Calculated properties

compound	space group	system	observed	functional	remark	result
Nb2Fe	Pmmm	-	-	DFT-r2SCAN	-	energy of formation 0.07 eV/atom
BaMgO2	C2/c	ISPIN = 1	-	DFT-r2SCAN	-	density 4.85 g/cm³; cohesive energy 5.08 eV/atom
KCo(HCO2)3	C2/c	-	-	r2SCAN+U	-	energy of formation -1.22 eV/atom
Li4Cd2InVS8	P2	-	-	derived from DFT (r2SCAN)	-	band gap of the r2SCAN run from which G0W0 starts 1.37 eV
spinel MgTi2S4	-	double counting: fixed, bands: pbesol, kelvin: 600	-	PBEsol+DMFT at 600 K with a fixed double counting, paramagnetic	-	paramagnet's gap by DMFT 0.0 eV; mass enhancement by DMFT 1.85; electronic heat capacity coefficient γ by DMFT, per formula unit 36.7 mJ/(mol K²); paramagnet's largest lasting local moment along one axis by DMFT 0.64 μB; largest instantaneous local moment along one axis by DMFT 1.54 μB
Ca5Fe6O14	Cm	-	-	DFT-r2SCAN	-	magnetisation with spins free to turn 0.00 T; net moment per magnetic atom with spins free to turn 0.00 μB
SbO(AsO4)	C2/c	-	-	DFT-r2SCAN	-	net moment 0.00 μB/atom
Na2CrMoO4	P2/m	-	-	r2SCAN+U	-	bulk modulus 122 GPa
Ba4Ag3Au15	R32	-	-	DFT-r2SCAN	-	energy of formation -0.51 eV/atom
β-MnO2	-	-	-	r2SCAN+U	-	twist of the spin spiral 239 ° per nm; period of the spin spiral 15 Å; angle from collinear of the spiral's nearest spins that turn 69 °
BiNi2AlO6	C2	-	-	r2SCAN+U+rVV10	-	energy of formation -1.59 eV/atom
PdInF5	C222_1	-	-	DFT-r2SCAN	-	energy of formation -2.17 eV/atom
ζ-V2O5	-	-	V2O5 (Pmmn): volume = 12.80 Å³/atom (292 K, diffraction)	DFT-r2SCAN	-	volume 12.5 Å³/atom
Co4Ni8CuZn3	Pm-3m	-	-	DFT-r2SCAN	-	volume 11.2 Å³/atom
Mn2WO7	P2_1/c	-	-	r2SCAN+U+rVV10	-	density 6.57 g/cm³; energy above competing phases 68 meV/atom
Mo3Ge2	P4_132	-	-	DFT-r2SCAN	-	volume 15.3 Å³/atom
Mg2MnVO4	R-3m	-	-	r2SCAN+U	-	energy of formation -2.54 eV/atom
MnWO4(SeO3)	R-3m	-	-	r2SCAN+U+rVV10	-	density 5.54 g/cm³; energy above competing phases 84 meV/atom
BaLaIn4	Pmma	-	-	DFT-r2SCAN	-	energy of formation -0.62 eV/atom
Co3Rh2Pt	Cmcm	-	-	DFT-r2SCAN	-	energy of formation -0.01 eV/atom
AgIn2O2(OH)4(010) surface	P-1	-	-	r2SCAN+rVV10	-	surface energy 1.02 J/m2
CoWN2	P6_3/mmc	-	-	DFT-r2SCAN	-	volume 9.7 Å³/atom
ordered MnGa0.5Al0.5As2O8	C2	-	-	DFT-HSE06	-	calculated band gap 4.50 eV
Mn4GaAlC2	P-6m2	-	-	DFT-r2SCAN	-	volume 11.3 Å³/atom
Sc2Sn2O5	Pcca	-	-	r2SCAN+rVV10	-	density 5.08 g/cm³; energy above competing phases 85 meV/atom; cohesive energy 6.03 eV/atom
In3Al5As8	Pm	-	-	HSE06, with r2SCAN's spin-orbit correction	-	calculated band gap in the cell 1.72 eV
PbTi11N11	P4/nmm	no spin	-	DFT-r2SCAN	-	density 5.93 g/cm³; cohesive energy 6.44 eV/atom; states at Fermi level 0.415 per eV per atom
MgCu4Sb	F-43m	-	-	DFT-r2SCAN	-	calculated band gap 0.00 eV
Sr3VO6(021) surface	Cmc2_1	-	-	DFT-r2SCAN	may be polar	surface energy 0.64 J/m2
C28H26O4N8S14	P-1	-	-	G₀W₀@r2SCAN, before the exciton	-	calculated band gap by G0W0, before the exciton 3.24 eV
MnFe3ScIn3O12	Pmma	-	-	r2SCAN+U+rVV10	-	volume 11.6 Å³/atom
LiMn2O3	P-1	-	-	r2SCAN+U	-	bulk modulus 137 GPa